Simulation summary

WIn2BiO8 (Cmmm)
functional: PBEsol
mean atomic volume: 13 Å³ per atom

TiSn$_{2}$S$_{2}$Se$_{4}$ (P3m1, trigonal)
functional: r2SCAN+rVV10
mean atomic volume: 24 Å³ per atom

Al$_{6}$SbAs$_{5}$ (Cm, monoclinic)
functional: PBEsol
mean atomic volume: 25 Å³ per atom

B3P2Sb (P3m1)
functional: PBEsol
mean atomic volume: 14 Å³ per atom

cherepanovite (RhAs)
functional: PET-OMat-S (machine-learned potential)
mean atomic volume: 16 Å³ per atom
measured: volume = 15.09 Å³/atom (diffraction)

BeCdSSe (P3m1, trigonal)
functional: r2SCAN
mean atomic volume: 21 Å³ per atom

Cd4SSe2Te (P4mm)
functional: PET-MAD-S 1.6 (machine-learned potential)
mean atomic volume: 24 Å³ per atom

In3Al2N3As2 (R3m)
functional: PBEsol
mean atomic volume: 18 Å³ per atom

AuGeAs$_{2}$ (C2/m, monoclinic), biaxially strained by +1.5% in the (010) plane
functional: r2SCAN
mean atomic volume: 21 Å³ per atom

Ru$_{3}$Mo (P6$_{3}$/mmc, hexagonal)
functional: r2SCAN
mean atomic volume: 14 Å³ per atom

Sr$_{3}$BaCl$_{4}$Br$_{4}$ (I4mm, tetragonal)
functional: PBEsol
mean atomic volume: 31 Å³ per atom

Rb$_{3}$BrI$_{2}$ (P-3m1, trigonal)
functional: r2SCAN
mean atomic volume: 47 Å³ per atom